DFT results

| Formula | Space group | System | observed | Method | Volume [Å³/atom] |
|---|---|---|---|---|---|
| Hf2Zr4CoSn2 | Amm2 | - | - | PBEsol | 21 |
| gold(III) chloride | P2_1/c | -1% [100] uniaxial strain | unstrained AuCl3 (P21/c): volume 26.81 Å³/atom (diffraction) | rev-vdW-DF2 | 26 |
| Zr2IrRu3 | R-3m | - | - | PET-OMat-S (machine-learned potential) | 17 |
| Hf2Ga3 | P-1 | - | Hf2Ga3 (Fdd2): volume 17.53 Å³/atom (diffraction) | r2SCAN-L | 18 |
| Ca3Au2Mg2Sb4 | P-3m1 | - | - | MACE-MPA-0 (machine-learned potential) | 27 |
| ytterbium oxysulfide | P-3m1 | P = 3 GPa | - | LAK | 15 |
| Ga2B2N3As | R3m | - | - | r2SCAN | 11 |
| cubic potassium hexachlorostannate | Fm-3m | - | volume 27.64 Å³/atom (diffraction) | r2SCAN | 28 |
| Pt5AgSi | P4/mmm | - | - | SG4 | 15 |
| stannite CZTSe | - | - | volume 22.93 Å³/atom (diffraction) | PBEsol | 23 |
| Ir2PdSi2 | P4/mbm | - | - | r2SCAN | 14 |
| pentavanadium octasulfide | C2/m | (100) in-plane biaxial strain of +1.5% | - | PBEsol | 16 |